DFT results

Sr2CuO3 in Immm by r2SCAN+U → average volume per atom 14.5 Å^3/atom; vs observed: volume 14.54 Å³/atom (diffraction)
BaTe2O6 in Cmcm by r2SCAN+U → volumetric mass density 6.12 g/cm^3, energy above the convex hull of competing phases -21 meV/atom
Ti3Zn2N in P4132 by r2SCAN meta-GGA → modulus of rigidity 107 GPa, Young's modulus of elasticity 260 GPa
NaPt3O6 (021) in Cmmm by r2SCAN meta-GGA → electron work function 5.87 eV
Li6AgCd2 in R-3m by the RPA on formation and cohesion (on r2SCAN's orbitals) → RPA atomization energy per atom 1.63 eV/atom, formation energy in the random phase approximation -0.14 eV/atom
cyclododecasulfur (S) by r2SCAN+rVV10 → formation energy per atom 0.01 eV/atom; vs observed: S (monoclinic, P21/c): formation enthalpy 0.3 kJ/mol (relative to orthorhombic S)
Gd2CoAl4Sn2 in I4/mmm by r2SCAN meta-GGA → bulk modulus 86 GPa
AgMg2InSe4 in Cm by r2SCAN+rVV10 → average volume per atom 26.7 Å^3/atom
BaSrAuN in Cmcm by r2SCAN meta-GGA → modulus of rigidity 19 GPa, Young's modulus of elasticity 50 GPa
SrIr3Ge2 in P6/mmm by r2SCAN meta-GGA → average volume per atom 17.7 Å^3/atom
K2CuP in Cmcm by r2SCANh → calculated min. direct gap 1.97 eV, volumetric mass density 2.75 g/cm^3, energy above the convex hull of competing phases -29 meV/atom
double perovskite NaBa2IO6 by r2SCAN meta-GGA → average volume per atom 14.5 Å^3/atom